Crystal	Space group	Case	Theory	Remark	Result	experiment
rhombohedral SnSi3	R3m, #160	-	PET-OMAD-S (machine-learned potential)	-	atomic volume 23.3 Å^3/atom	-
cubic In	Fm-3m, #225	-	MACE-MPA-0 (machine-learned potential)	-	GH 3.28 GPa; VRH-averaged elastic modulus E 9.47 GPa; C11 31.07 GPa; C12 28.15 GPa; C44 5.58 GPa	In (A6, I4/mmm): shear modulus = 3.68 GPa; In (face-centered tetragonal, I4/mmm): Young's modulus = 11 GPa (298 K)
hexagonal close-packed La	-	-	r²SCAN+rVV10	-	electronic DOS in a window of about ±0.2 eV centered on the Fermi energy 1.741 states/eV per atom	-
cubic ScAu2	Fd-3m, #227	-	GGA-PBEsol	without LO-TO splitting	top zone-centre optical mode 240 1/cm	-
Fe9Pt2Pd	P4/mmm	-	GGA-PBE	-	formation energy per atom -0.02 eV/atom	-
VAsBr	-	sheet, +1% biaxial strain in its plane	GGA-PBEsol	-	average nearest-neighbour interatomic distance 2.500 angstrom; thickness d from the bottommost to the topmost atom 3.229 angstrom; shortest As nearest-neighbour distance 2.467 angstrom; longest center-to-vertex distance in the As coordination polyhedron 2.467 angstrom	-
monoclinic YSc2GaN4	P2/m, #10	-	PET-MAD-S 1.6+D3(BJ) (machine-learned potential)	-	compression modulus 189 GPa	-
rhombohedral MoSn3S8	R-3m, #166	under biaxial strain of -2.4% in the (11-20) plane	RPBE	doubtful: the run may have ended in a false, metastable or unconverged electronic or spin state	electronic DOS in a window of about ±0.4 eV centered on the Fermi energy 0.471 states/eV per atom; largest local magnetic moment (spin contribution) 0.001 Bohr magnetons	-
15R-SiC	-	-	mBJ	-	computed band gap 2.91 eV	band gap = 2.9 eV (15R, indirect)
tetragonal Pb2ZnF6	I4/mmm, #139	-	LDA	-	computed minimum direct energy gap 4.087 eV	-
trigonal CsCu3S2	P-3m1, #164	-	r²SCAN	-	mh* (harmonic average over directions) 0.691 mₑ	-
Fe3Co2Ni	P4/mmm	-	PET-OMat-S (machine-learned potential)	-	frequency of the lowest Γ-point optical mode (negative values denote imaginary frequencies) 138.0 1/cm	-
orthorhombic HfSiO4	C222_1, #20	-	GGA-PBE	-	atomic volume 21.4 Å^3/atom	HfSiO4 (I41/amd): volume = 10.73 Å³/atom (diffraction)
monoclinic HfNbO4	P2_1, #4	in the unit cell of HfTiO4	GGA-PBEsol	-	computed band gap 0.00 eV	-
orthorhombic MnFePtNi	Pmmm, #47	-	LDA	-	magnetic moment per atom 1.64 μ_B/atom	-
B2 MgSc	-	-	GGA-PBE	-	atomic volume 23.3 Å^3/atom	-
orthorhombic Y3TaO7	Cmcm, #63	-	GGA-PBE	-	relative energy vs. the C2221 polymorph 4.32 meV atom⁻¹	-
rhombohedral Li2TaOsO6	R3, #146	under biaxial strain of -1.2% in the (0001) plane	PET-OMat-S (machine-learned potential)	-	strain energy Es 2.154 meV atom⁻¹; mean in-plane normal stress in the tension-positive convention -2.554 GPa	-
bcc Fe	Im-3m	-	revPBE	-	electronic DOS in a window of about ±0.2 eV centered on the Fermi energy 0.982 states/eV per atom; ⟨vF⟩ 3.848 10⁵ m/s; spin polarization near EF 42.50 %; GH 72.51 GPa; VRH-averaged elastic modulus E 190.3 GPa; C11 245.3 GPa	shear modulus = 81.4 GPa (293 K), Young's modulus = 211.4 GPa (bcc), C11 = 237 GPa (α, single crystal)
Si	-	-	rev-vdW-DF2	-	atomic volume 20.3 Å^3/atom	volume = 20.02 Å³/atom (300 K, diffraction)
ScAl3O6	P-3m1	-3% biaxial strain in the (0001) plane	GGA-PBEsol	-	ε(0) 14.9	-
trigonal NbMo3C2N2	P3m1, #156	-	GGA-PBE	-	atomic volume 10.5 Å^3/atom	-
orthorhombic Ti2Nb2CN3	Pmmm, #47	under biaxial strain of +1% in the (100) plane	GGA-PBEsol	-	atomic volume 10.2 Å^3/atom	-
Hf3ZrO8	P-42m	-	GGA-PBEsol	doubtful: two programs disagree under PBEsol	mh* (harmonic average over directions) 1.270 mₑ	-